{"formula": "ordered Ge0.75Si0.25", "sg": "P21/m", "case": "-2% (001) biaxial strain", "xc": "DFT (LDA)", "volume [Å³ per atom]": 21}
{"formula": "orthorhombic KCNS", "case": "uniaxial [100] strain of +1%", "xc": "PET-OMAD-S (machine-learned potential)", "volume [Å³ per atom]": 21, "lab value": "unstrained KCNS (Pbcm): volume 20.93 Å³/atom (diffraction)"}
{"formula": "Ta7Co6", "sg": "R-3m", "xc": "PET-MAD-S 1.6 (machine-learned potential)", "volume [Å³ per atom]": 14}
{"formula": "CoRu2Nb", "sg": "Pmm2", "xc": "DFT-r2SCAN", "volume [Å³ per atom]": 14}
{"formula": "C6H10ClNO2", "sg": "P-1", "xc": "r2SCAN+D3(BJ)", "volume [Å³ per atom]": 9}
{"formula": "AlPd2Y", "sg": "P63/mmc", "case": "+2% (0001) biaxial strain", "xc": "DFT-r2SCAN", "volume [Å³ per atom]": 19}
{"formula": "ZrS", "sg": "P4/nmm", "case": "-3% (110) biaxial strain", "xc": "GFN1-xTB (tight binding)", "volume [Å³ per atom]": 19, "lab value": "unstrained ZrS (P4/nmm): volume 19.88 Å³/atom (diffraction)"}
{"formula": "PtIrBa2Se6", "sg": "Fm-3m", "case": "4 GPa", "xc": "DFT-PBEsol", "volume [Å³ per atom]": 24}
{"formula": "Zr4HfC4P", "sg": "I4/mmm", "xc": "DFT-r2SCAN", "volume [Å³ per atom]": 14}
{"formula": "ordered CoGa0.8Al0.2", "sg": "P4/mmm", "case": "uniaxial [110] strain of -1.5%", "xc": "DFT-PBEsol", "volume [Å³ per atom]": 11}
{"formula": "V2PtS6", "sg": "C2/m", "case": "uniaxial [010] strain of +2%", "xc": "r2SCAN+D3(BJ)", "volume [Å³ per atom]": 18}
{"formula": "Sn4HfS8Se2", "sg": "C2/m", "xc": "rev-vdW-DF2", "volume [Å³ per atom]": 24}